{"formula": "SrAg2AuGa4", "sg": "I4/mmm", "xc": "MACE-MPA-0 (machine-learned potential)", "ΔHf [eV/atom]": -0.3}
{"formula": "zirconia (ZrO₂)", "sg": "P4/nbm, #125", "measured": "ZrO2 (monoclinic, P21/c): formation enthalpy -258.1 kcal/mol", "xc": "DFT (PBEsol)", "ΔHf [eV/atom]": -3.5}
{"formula": "potassium sodium mercury bromide (KNaHg₂Br₆)", "sg": "R3̄, #148", "xc": "DFT-LDA", "remark": "doubtful: it includes the strain energy of another functional's geometry", "ΔHf [eV/atom]": -1.2}
{"formula": "molybdenum indium oxide (MoInO₄)", "sg": "Cmmm, #65", "xc": "DFT (PBEsol)", "ΔHf [eV/atom]": -1.8}
{"formula": "ZrNbGa", "sg": "P4/nmm", "xc": "optB88-vdW", "remark": "doubtful: it includes the strain energy of another functional's geometry", "ΔHf [eV/atom]": -0.4}
{"formula": "Na₂TlPO₄", "sg": "I4̄2m, #121", "xc": "HSE06 hybrid DFT", "ΔHf [eV/atom]": -2.0}
{"formula": "tantalum titanium oxide (TaTi₂O₆)", "sg": "P4₂/mnm, #136", "xc": "BLYP", "remark": "doubtful: it includes the strain energy of another functional's geometry", "ΔHf [eV/atom]": -3.1}
{"formula": "intermetallic Nb₂CrFe₂Ru", "sg": "C2/m, #12", "xc": "PET-OMat-S (machine-learned potential)", "ΔHf [eV/atom]": -0.1}
{"formula": "intermetallic AuAg₅", "sg": "P4/mmm, #123", "xc": "r2SCAN meta-GGA", "ΔHf [eV/atom]": 0.0}
{"formula": "intermetallic Ag₃Sn", "sg": "Imm2, #44", "measured": "Ag3Sn (Pmmn): formation enthalpy -18.76 kJ/mol, or -0.04862 eV/atom (298.15 K, solid-state EMF at 327-427 K)", "xc": "MACE-MPA-0 (machine-learned potential)", "ΔHf [eV/atom]": 0.0}
{"formula": "intermetallic Cr₁₂IrRh₃", "sg": "Fm3̄, #202", "xc": "DFT (PBEsol)", "ΔHf [eV/atom]": 0.0}
{"formula": "silver tin antimonide (Ag₄SnSb)", "sg": "P4/mmm, #123", "xc": "DFT-LDA", "remark": "doubtful: it includes the strain energy of another functional's geometry", "ΔHf [eV/atom]": 0.1}
{"formula": "ZrSn2S2Se4", "sg": "C2/m", "xc": "SevenNet-l3i5+D3(BJ) (machine-learned potential)", "ΔHf [eV/atom]": -0.7}
{"formula": "scandium niobium cobalt antimonide (ScNbCo₂Sb₂)", "sg": "Pmn2₁, #31", "xc": "r2SCAN+rVV10", "ΔHf [eV/atom]": -0.6}
{"formula": "ZrIr2Ni", "sg": "P4/mmm", "xc": "LAK", "remark": "doubtful: it includes the strain energy of another functional's geometry", "ΔHf [eV/atom]": -0.7}
{"formula": "Zr2Nb2Ru", "sg": "R3m", "xc": "DFT (PBEsol)", "ΔHf [eV/atom]": -0.1}